Benchmark for Li2In2GeS6 (Cc)

Volume
- calculated, r²SCAN: 23 Å³/atom
- calculated, HSE06+D3: 21.39 Å³/atom
- calculated, BLYP: 25.35 Å³/atom
- calculated, SCAN: 22.83 Å³/atom
- calculated, r2SCAN+D4: 22.53 Å³/atom
- calculated, LAK: 23.71 Å³/atom
- calculated, revPBE: 24.83 Å³/atom
- calculated, DFT-LDA: 21.26 Å³/atom
- calculated, GGA-PBE: 23.65 Å³/atom
- calculated, PBE0: 23.09 Å³/atom
- calculated, MS2: 22.77 Å³/atom
- calculated, GGA-PBEsol: 22.25 Å³/atom
- calculated, rev-vdW-DF2: 22.61 Å³/atom
- calculated, HSE: 23.16 Å³/atom
- measured: 22.29 Å³/atom (296 K, diffraction)

Density
- calculated, r²SCAN: 3.34 g/cm³
- calculated, r2SCAN+rVV10: 3.42 g/cm³
- measured: 3.444 g/cm³ (monoclinic, calculated from X-ray cell)

Band gap
- calculated, DFT-LDA: 1.78 eV
- calculated, an optimally tuned hybrid with spin-orbit coupling, on the r2SCAN structure: 3.82 eV
- calculated, GGA-PBEsol: 1.91 eV
- calculated, GGA-PBE: 2.02 eV
- calculated, DD-RSH-CAM with spin-orbit coupling, on the r2SCAN structure: 3.89 eV
- calculated, revPBE+D3: 2.00 eV
- calculated, LAK: 2.72 eV
- calculated, HLE17, on the r2SCAN structure: 2.74 eV
- calculated, revPBE: 2.17 eV
- calculated, r2SCAN+D4: 2.46 eV
- calculated, r2SCAN with spin-orbit coupling, on the r2SCAN structure: 2.48 eV
- calculated, PBE0: 3.87 eV
- calculated, MS2: 2.47 eV
- calculated, r2SCAN+D3: 2.45 eV
- measured: 3.45 eV (optical gap, at an unstated temperature)